Calculated properties

rVV10 run on hcp elemental magnesium (remark: without LO-TO splitting) finished: highest zone-center phonon frequency = 255 cm⁻¹ [experimental value: highest zone-centre phonon = 7.23 THz, or 241 cm⁻¹ (hcp, 290 K, Γ3+ mode, from force-constant fit to measured phonon data)]
r2SCAN run on NiCl2 (nickelous chloride), ultrathin sheet, +1.2% in-plane biaxial strain (remark: without LO-TO splitting) finished: highest zone-center phonon frequency = 283 cm⁻¹
PET-OMAD-S (machine-learned potential) run on In3B3P5As (P3m1, #156) (remark: without LO-TO splitting) finished: highest zone-center phonon frequency = 701 cm⁻¹
PBEsol run on YLuH6O6 (P-6, #174) (remark: without LO-TO splitting) finished: highest zone-center phonon frequency = 3650 cm⁻¹
PET-OMat-S (machine-learned potential) run on Hf2ZrTi2O10 (R3m, #160) (remark: without LO-TO splitting) finished: highest zone-center phonon frequency = 615 cm⁻¹
SevenNet-l3i5 (machine-learned potential) run on Li6CSe (R-3m, #166) (remark: without LO-TO splitting) finished: highest zone-center phonon frequency = 547 cm⁻¹
PET-OMAD-S (machine-learned potential) run on B5P3Sb2 (R3m, #160) (remark: without LO-TO splitting) finished: highest zone-center phonon frequency = 776 cm⁻¹
SevenNet-0+D3(BJ) (machine-learned potential) run on cuprite (red copper oxide), under biaxial strain of +2.4% in the (111) plane, other dimensions fixed (remark: without LO-TO splitting) finished: highest zone-center phonon frequency = 558 cm⁻¹ [experimental value: unstrained Cu2O (Pn-3m): highest zone-centre phonon = 79 meV (Γ4- (Γ15-) mode)]
LDA run on tellurium-I, under 0.5 GPa (remark: without LO-TO splitting) finished: highest zone-center phonon frequency = 125 cm⁻¹ [experimental value: Te (P3221) at ambient pressure: highest zone-centre phonon = 142 cm⁻¹ (Raman)]
r2SCAN run on TiTaSi2 (P-6m2, #187) (remark: without LO-TO splitting) finished: highest zone-center phonon frequency = 418 cm⁻¹
SevenNet-0 (machine-learned potential) run on Ba3HfTi2O9 (Pmm2, #25) (remark: without LO-TO splitting) finished: highest zone-center phonon frequency = 697 cm⁻¹
LDA run on Hg6S2Se3Te (P3m1, #156) (remark: without LO-TO splitting) finished: highest zone-center phonon frequency = 260 cm⁻¹